Computed values

Formula & Symmetry & System & Theory & Remark & Result & experiment \\
\hline
GaIn$_3$P$_4$ & P-43m & - & PET-OMAD-S (machine-learned potential) & - & V/N 24.0 A^3/atom & - \\
Bi$_3$SbTe$_3$Se$_3$ & - & 2D slab & SCAN & doubtful: it includes the strain energy of another functional's geometry & alloy formation energy referenced to the corresponding Bi$_3$SbTe$_6$ and Bi$_3$SbSe$_6$ sheets 11.70 meV per atom & - \\
MoSSe & P-6m2 & neutral Mo$_\text{Se}$ center, 24-site supercell & HSEsol & - & computed highest occupied to lowest unoccupied eigenvalue gap 0.141 eV; net spin magnetization integrated over the cell 2 Bohr magnetons; highest spin magnetic moment among all atomic sites 2.127 Bohr magnetons & - \\
CrFeAs2 & Pmc21 & (010) surface, 6.0 Å film & DFT (PBEsol) & - & workfunction 3.90 eV & - \\
PtTe$_2$ & P-3m1 & neutral Te$_\text{i}$ center, 27-site supercell & DFT (PBEsol) & - & D(E) averaged from about 0.4 eV below to about 0.4 eV above E$_F$ 0.452 states/eV per atom & - \\
BN & Fmm2 & sheet, 2 layers & optB88-vdW & - & IP 6.02 eV & - \\
Al2NP & P3m1 & neutral P-on-Al antisite (3-fold site), 36-atom cell & DFT-LDA & doubtful & net spin magnetization integrated over the cell 0.220 Bohr magnetons; highest spin magnetic moment among all atomic sites 0.063 Bohr magnetons & - \\
GaInSe$_2$ & P-3m1 & - & r2SCAN+D4 & doubtful: it includes the strain energy of another functional's geometry & ΔE$_f$ -0.64 eV atom⁻¹ & - \\
AlIn$_2$P$_3$(100) & I-4m2 & 8.1 Å thick film & PW91 & doubtful: it includes the strain energy of another functional's geometry & E$_{surf}$ 0.71 J m-2 & - \\
C & - & B$_\text{C}$ center in a sheet, site fraction 1/32 & DFT (PBE) & - & a 2.481 Å; thickness d from the bottommost to the topmost atom 0.000 Å; average of the 3 shortest interatomic distances from the doping site 1.495 Å; relative change in area per atom 1.030 % & - \\
SrH$_2$ & Fm-3m & - & PBE+D4 & - & V/N 16.3 A^3/atom & SrH2 (Pnma): volume = 14.93 Å³/atom (293 K, diffraction) \\
HgCdSTe & R3m & Bi$_\text{Te}$ center, site fraction 1/7 & HSE06 hybrid DFT & - & computed highest occupied to lowest unoccupied eigenvalue gap 0.000 eV; highest spin magnetic moment among all atomic sites 0.212 Bohr magnetons & - \\
Mo$_3$Se$_2$S$_4$ & - & 2D slab & AM05 & doubtful: it includes the strain energy of another functional's geometry & alloy formation energy referenced to the corresponding MoSe$_2$ and MoS$_2$ sheets -2.570 meV per atom & - \\
NbFeSe$_4$ & Cm & 2D slab, 2-layer-thick film & DFT (PBEsol) & doubtful & workfunction 4.80 eV & - \\
NaK$_3$Se$_2$O$_6$ & P-3 & - & DFT (PBEsol) & - & ε$_s$ 8.0 & - \\
Pt$_2$NbSi$_3$ & Pmc2$_1$ & As$_\text{Si}$ center (next to 1 Nb, 5 Pt and 2 Si), site fraction 1/12 & DFT (PBEsol) & - & ΔE$_{sub}$ 0.63 eV & - \\